Computed values

r2SCAN predicts that CsRb5BaBi4Zr4O18 [P2/m] has a compression modulus of 41 GPa.
r²SCAN+rVV10 gives NaInSnTeSe6 [C2] a compression modulus of 25 GPa.
As measured, MoTe2 (P63/mmc) has a bulk modulus of 39.4 GPa (by x-ray diffraction under pressure, on a powder). r²SCAN+D4 gives alpha-molybdenum ditelluride a compression modulus of 37 GPa.
r2SCAN predicts that Cs8USn7I8O48 [C2] has a compression modulus of 48 GPa.
r2SCAN gives NaNbN2 [R-3m] a compression modulus of 143 GPa.
r2SCAN gives Ba2La2Cu13 [R-3m] a compression modulus of 29 GPa.
r²SCAN+D4 gives LiC32O4N2H33 [P1] a compression modulus of 10 GPa.
r2SCAN gives BaCu2VO5 [P2_12_12_1] a compression modulus of 71 GPa.